DFT results

r2SCAN gives CuAl (No. 221) an energy of formation of -0.2 eV per atom. Experimentally, CuAl (C2/m) has a formation enthalpy of -9.8 kcal/mol, or -0.212 eV/atom (298 K).
PET-OMat-S (machine-learned potential) predicts that AlSc3Y2N6 (No. 156) (+1% isotropic strain within the (0001) plane) has a volume of 12 Å³ per atom.
PBE predicts that Sn3SeTe2 (P-3m1) (+2.4% biaxial strain in the (0001) plane, other dimensions held) has a lowest optical phonon at the zone centre (negative if imaginary) of -55.10 cm⁻¹.
LDA predicts that SiGe (R-3m) (-1% biaxial strain in the (11-20) plane) has an energy relative to the unstrained cell of 2.573 meV/atom and a mean in-plane stress, positive in tension of -2.022 GPa.
PBE gives Zn2CdMgO4 (No. 156) (-1.5% isotropic strain within the (0001) plane) a hole mass (harmonic mean over directions) of 0.503 m_e, an energy relative to the unstrained cell of 3.459 meV/atom and a mean in-plane stress, positive in tension of -2.780 GPa.
GW (G₀W₀@PBE) predicts that Sc2GaBN4 (No. 156) has a theoretical smallest direct gap of 3.413 eV.
r2SCAN gives Ti2CaSrO6 (No. 65) a lattice constant a of 7.660 Å, a lattice constant b of 7.747 Å, a lattice constant c of 3.909 Å, a density of 4.573 g/cm³, a mean distance to the nearest neighbour of 2.066 Å and a shortest distance from O to its first shell of neighbours of 1.936 Å.
PBE predicts that ZnCdMg2Se4 (No. 6) has a lattice constant a of 6.912 Å, a lattice constant b of 4.228 Å, a lattice constant c of 7.324 Å, a density of 4.207 g/cm³, a mean distance to the nearest neighbour of 2.551 Å and a β of the conventional cell of 90.03 °.
r2SCAN predicts that CdMgGeSiO6 (No. 146) (+1.5% isotropic strain within the (0001) plane) has a hole mass (harmonic mean over directions) of 2.097 m_e, an energy relative to the unstrained cell of 6.362 meV/atom and a mean in-plane stress, positive in tension of 7.008 GPa.
PBE predicts that Cd2Mn2PAs (P4mm) has an energy of formation of -0.1 eV per atom.
r2SCAN predicts that Ti5C3Si2 (No. 12) (at a pressure of 3 GPa) has a volume of 12 Å³ per atom.
PBEsol gives copper(I) chromite (CuCrO2) (No. 12) (remark: doubtful: it includes the strain energy of another functional's geometry) an energy of formation of -1.5 eV per atom. Experiment gives CuCrO2 (delafossite 3R, R-3m) a formation enthalpy of -670.8 kJ/mol, or -1.738 eV/atom (powder, 298 K, third-law analysis of literature emf data with measured heat capacity).